First-principles data

We ran r2SCAN on orthorhombic FeAlSi2 (#63) and found that its heat of formation is -0.2 eV/atom.
When SnP2O6 (Cc) is calculated with r2SCAN shifted to the HSE06 gap, the long-wavelength limit of the optical refractive index n_∞ is 1.63, the electronic dielectric constant is 2.66, the optical constant n at 589 nm is 1.66, the long-wavelength birefringence is 0.060, the Δn at 589 nm is 0.066 and the Abbe number V_d is 36.
When tetragonal LaSc5Ru4 (#123) is calculated with r2SCAN, the average volume per atom is 19 Å³/atom.
When CsOH·3H2O (P21/c) is calculated with r2SCAN+rVV10, the average volume per atom is 10 Å³/atom. In the lab, it shows a volume of 10.76 Å³/atom (diffraction).